* ScAlO3 in R-3, R3 configuration, 36% heteroatomic pairs: SevenNet-0 (machine-learned potential) atomic volume 10.3 Å^3/atom; vs measured: ScAlO3 (Pnma): volume = 9.30 Å³/atom (283 K, diffraction)
* CrVO3 in R3c: PET-OMat-S (machine-learned potential) atomic volume 10.5 Å^3/atom
* AgIn in P-3m1, under biaxial strain of +3% in the (0001) plane: PET-OMat-S (machine-learned potential) atomic volume 22.0 Å^3/atom
* B3AlP2Sb2 in Amm2: PBE atomic volume 17.1 Å^3/atom
* Ti3Nb2N5 in Immm, under biaxial strain of +1% in the (001) plane: r2SCAN atomic volume 10.1 Å^3/atom
* ScIn2GaN4 in Cmmm, under biaxial strain of -1.2% in the (001) plane: CHGNet 0.3.0+D3(BJ) (machine-learned potential) atomic volume 11.5 Å^3/atom
* W4Mo in R-3m, under biaxial strain of -1% in the (0001) plane: PET-OMAD-S (machine-learned potential) atomic volume 15.5 Å^3/atom
* HfNbSi2O8 in P2, ε_[100] = -1.2%, uniaxial: PBE atomic volume 11.0 Å^3/atom
* BaSrAl2As2 in Pm: MACE-MPA-0 (machine-learned potential) atomic volume 27.7 Å^3/atom
* NaSn2As2 in R-3m, under biaxial strain of +1.5% in the (0001) plane: r2SCAN atomic volume 26.4 Å^3/atom; vs measured: unstrained NaSn2As2 (R-3m): volume = 25.55 Å³/atom (diffraction)
* ZrTa in R-3m: LDA atomic volume 19.3 Å^3/atom
* HfSSe in P2/m: MACE-MPA-0+D3(BJ) (machine-learned potential) atomic volume 22.6 Å^3/atom
* WZ GaAs, under biaxial strain of -1.2% in the (0001) plane: PBE atomic volume 23.2 Å^3/atom; vs measured: unstrained GaAs (F-43m): volume = 22.59 Å³/atom (diffraction)
* trigonal Te, under biaxial strain of -1.5% in the (10-10) plane: PBEsol atomic volume 32.7 Å^3/atom; vs measured: unstrained Te (P3221): volume = 33.77 Å³/atom (diffraction)
* BaSrZrPbO6 in F-43m: SevenNet-l3i5 (machine-learned potential) atomic volume 15.6 Å^3/atom
* wurtzite MgTe, under biaxial strain of -1.2% in the (0001) plane: PBE atomic volume 33.9 Å^3/atom; vs measured: unstrained MgTe (P63mc): volume = 32.42 Å³/atom (diffraction)
* TaSi2 in I4/mmm: optB88-vdW atomic volume 15.1 Å^3/atom; vs measured: TaSi2 (P6422): volume = 14.47 Å³/atom (diffraction)
* rutile SnO2 in P42/mnm, +1.6% biaxial strain in the (001) plane: r2SCAN atomic volume 12.3 Å^3/atom; vs measured: unstrained SnO2 (P42/mnm): volume = 11.92 Å³/atom (diffraction)
* RuPtP2F2 in P3m1, P = 1.5 GPa: rev-vdW-DF2 atomic volume 16.0 Å^3/atom
* TiSiC2 in P3m1: MACE-MPA-0+D3(BJ) (machine-learned potential) atomic volume 11.7 Å^3/atom
* Mg2Cr3AlO8 in C2/m: PBE+U atomic volume 10.6 Å^3/atom
* ZnS in P3m1, under biaxial strain of +2.4% in the (0001) plane: PET-OMat-S (machine-learned potential) atomic volume 20.9 Å^3/atom; vs measured: unstrained ZnS (16-layer polytype, P63mc): volume = 19.78 Å³/atom (diffraction)
* Al3NAsSb in P3m1: PET-MAD-S 1.6 (machine-learned potential) atomic volume 20.1 Å^3/atom
* Au3In2Ag in C2/m: PET-OMAD-S (machine-learned potential) (remark: doubtful: it relaxed to a cell whose proportions differ from the given one's by over 8%) atomic volume 18.8 Å^3/atom
* IrCo4Al7 in Pmmm, under biaxial strain of -1% in the (001) plane: PET-OMat-S (machine-learned potential) atomic volume 14.7 Å^3/atom
* HfZr2CN2 in P3m1, P = 6 GPa: PET-OMat-S (machine-learned potential) atomic volume 12.0 Å^3/atom
* Co2Ge in P63/mmc, P = 16 GPa: PET-OMat-S (machine-learned potential) atomic volume 10.8 Å^3/atom
* Cd2HgS3 in Imm2, under biaxial strain of -2.25% in the (001) plane: r2SCAN atomic volume 25.3 Å^3/atom
* In3GaN4 in Pm: PBE atomic volume 14.9 Å^3/atom
* InGa2AlAs4 in Cm, +1.5% uniaxial strain along [001]: LDA atomic volume 23.6 Å^3/atom
* GeZrO3 in I4/m: rev-vdW-DF2 atomic volume 16.0 Å^3/atom
* HfGeO4 in P-421m: PBE atomic volume 11.3 Å^3/atom; vs measured: HfGeO4 (I41/a): volume = 10.34 Å³/atom (diffraction)